First-principles data

We ran r2SCAN+SOC on Pt₂GaSi (P2₁/m) and found that its computed band gap E_g is 0.00 eV.
We ran SG4 on ZrCu2Ga (P63/mmc) and found that its computed band gap E_g is 0.00 eV.
We ran HSE12s on Mg3ZnSe4 (I-42m) and found that its computed band gap E_g is 3.41 eV.
We ran HSE06 on Sc₂Co₃Ge (P6₃/mmc) and found that its computed band gap E_g is 0.00 eV.
When the (110) surface of Ti2TaMn (P4/mmm) (8.4 Å film) is calculated with r²SCAN, the computed band gap E_g is 0.00 eV.
We ran HSE06 on Ag₂SnS₂Te (Cmc2₁) and found that its computed band gap E_g is 1.03 eV.
When the (010) surface of BeCdSe2 (Pmc21) (13.9 Å film) is calculated with HSE12s, the computed band gap E_g is 2.72 eV.
We ran rVV10 on Mo₂SSe₂Te (Cm) and found that its computed band gap E_g is 0.60 eV.
As measured, NaSbS2 (C2/c) has a band gap of 1.73 eV (monoclinic, powder, 300 K, UV-Vis diffuse reflectance). We ran r²SCAN on monoclinic sodium antimony disulfide and found that its computed band gap E_g is 1.19 eV.
We ran HSE06 on PtCuZn₃(001) surface (C2/c) (film thickness 4.3 Å) and found that its computed band gap E_g is 0.00 eV.
We ran HSE06 on Cu₃VSe₂S₂ (Cmm2) and found that its computed band gap E_g is 1.88 eV.
We ran r²SCAN on TiIrCo (P6₃/mmc) and found that its computed band gap E_g is 0.00 eV.
When Hf₂ZrC₂N(112̄0) surface (P3̄m1) (film thickness 9.8 Å) is calculated with HSE06, the computed band gap E_g is 0.00 eV.
In experiments on MgZn2O3 (alloy, P63mc), the band gap is 3.99 eV (film, optical transmission). We ran HISS on MgZn₂O₃ (C222₁) and found that its computed band gap E_g is 4.18 eV.
Measurements on bulk Ta2AlC (211 MAX phase, P63/mmc) find a band gap of 0 eV (a metal, no gap). We ran HSE06 on Ta₂AlC MAX phase(101̄0) surface (film thickness 5.3 Å) and found that its computed band gap E_g is 0.00 eV.
When W₄Ni₃ (Cm) is calculated with HSE06, the computed band gap E_g is 0.00 eV.
We ran WC on MgPtGa₃(100) surface (I4mm) (film thickness 5.7 Å) and found that its computed band gap E_g is 0.00 eV.
We ran HSE06 on MnCoNi₂(100) surface (I4/mmm) (film thickness 6.9 Å) and found that its computed band gap E_g is 0.00 eV.
When V2Co3Pt (Cmmm) is calculated with r²SCAN, the computed band gap E_g is 0.00 eV.
We ran r²SCAN on Ag₂HgGeTe₂S₂ (C2) and found that its computed band gap E_g is 0.56 eV.
When KOsOBr₄ (C2/m) is calculated with rVV10, the computed band gap E_g is 0.00 eV.
When the (001) surface of AgNiO2 (C2/c) (9.9 Å film) is calculated with HSE06 (remark: doubtful), the computed band gap E_g is 1.02 eV.
We ran LDA on KCrO₂ (potassium chromite) (P6₃/mmc) (remark: not the ground state) and found that its computed band gap E_g is 0.96 eV.
We ran N12-SX on a slab model of the (100) surface of CaCu₉Cd₂ (approximately 8 Å thick) and found that its computed band gap E_g is 0.00 eV.
When YGeS(100) surface (P4/nmm) (film thickness 11.2 Å) is calculated with HSE06, the computed band gap E_g is 0.00 eV.
We ran HSE06 on Ti₄N₅ (I4/m) and found that its computed band gap E_g is 0.00 eV.
When the (100) surface of La2Fe2O3S2 (I4/mmm) (5.9 Å film) is calculated with HSE06 (remark: doubtful), the computed band gap E_g is 0.54 eV.
When the (101) surface plane of MgIn₂Se₄ (magnesium indium selenide) (I4̄2m) (film thickness 15.5 Å) is calculated with HSE06, the computed band gap E_g is 1.89 eV.
We ran r2SCAN+rVV10 on Bi₅SbS₂Te₇ (Cm) and found that its computed band gap E_g is 0.74 eV.
We ran PBEsol on a (001) film of TaMoB (about 8 Å thick (on the ordered crystal's own axes), with W for the outermost Mo) and found that its computed band gap E_g is 0.00 eV.
We ran PBEsol on Pd₃PtSn₈ (Pm3̄m) and found that its computed band gap E_g is 0.00 eV.
When the (110) surface of Fe2Al (I4/mmm) (10.1 Å film) is calculated with HSE06, the computed band gap E_g is 0.00 eV.